First-principles data

Crystal  Symmetry  System  Method  Remark  Result  measured
ScVO4  Cmcm  -  HSE06 hybrid DFT  -  calculated minimum direct band gap 4.717 eV; Hill shear modulus 51.77 GPa; Young's modulus (Voigt–Reuss–Hill average) 131.1 GPa; νH 0.266; longitudinal wave speed cL in a polycrystal 6.925 km/s; polycrystalline transverse sound velocity 3.909 km/s  ScVO4 (I41/amd): optical gap 3.49 eV (77 K, lowest band of the luminescence excitation spectrum)
SnBi4S7  P-3m1  -2.4% uniaxial strain parallel to [11-20]  HSE06 hybrid DFT  -  calculated minimum direct band gap 1.125 eV  -
ordered Hg0.5Cd0.5Se0.75Te0.25  Pm  -  Stillinger-Weber (force field)  -  volume per atom 29.4 Å^3/atom  -
Ba3SrBi2O  Immm  -  HSE06 hybrid DFT  -  volume per atom 35.8 Å^3/atom  -
HfPd6Zn  P4/mmm  +1.5% (001) biaxial strain  r2SCAN meta-GGA  -  strain perpendicular to the (001) plane -2.264 %  -
Mg2GeSi  Amm2  -  HSE06 hybrid DFT  doubtful: it includes the strain energy of another functional's geometry  formation energy per atom -0.03 eV/atom  -
TaMo2  Cmcm  keeping the WMo2 lattice  DFT (PBEsol)  -  e-ph coupling constant 0.270; electronic MFP λe (T = 300 K) 17.44 nm  -
RbCsMgBrCl3  I4mm  +3% (001) biaxial strain  PET-OMAD-S (machine-learned potential)  -  lowest zone-centre optic mode frequency (negative when imaginary) 43.92 1/cm  -
NaAgCdGeSe4  I-4  +0.5% uniaxial strain parallel to [100]  evGW@r2SCAN  -  calculated minimum direct band gap 2.206 eV  -
BeInAlSe4  I-4  -  DFT (PBEsol)  -  formation energy per atom -0.70 eV/atom  -
ordered MgS0.5Te0.5  Pmn21  at a pressure of 1.5 GPa  HSE06 hybrid DFT  -  calculated minimum direct band gap 2.891 eV  -
Si2Ge3C  Imm2  +1% biaxial strain parallel to (001), zero out-of-plane strain  MACE-MPA-0 (machine-learned potential)  -  strain energy per atom 2.022 meV/atom; mean biaxial stress (tension positive) 1.746 GPa  -
ordered Sr0.5Ca0.5Sc2O4  F-43m  -  r2SCAN0  -  calculated minimum direct band gap 6.900 eV  -
MgZn2S2Se  I-4m2  -  DFT (PBEsol)  -  directionally averaged hole effective mass (harmonic mean) 0.409 m₀; Hill shear modulus 25.66 GPa; Young's modulus (Voigt–Reuss–Hill average) 68.28 GPa; C11 111.1 GPa; C12 33.93 GPa  -
Zr2AgSi  P4/mmm  -  HISS  without LO-TO splitting  highest Γ-point phonon frequency 358 1/cm  -
Mn2GaSi  P4/mmm  -  r2SCAN meta-GGA  doubtful  C44 75.54 GPa; νH 0.278; longitudinal wave speed cL in a polycrystal 5.887 km/s; polycrystalline transverse sound velocity 3.264 km/s; Debye temperature ΘD from the average sound velocity 466.6 K  -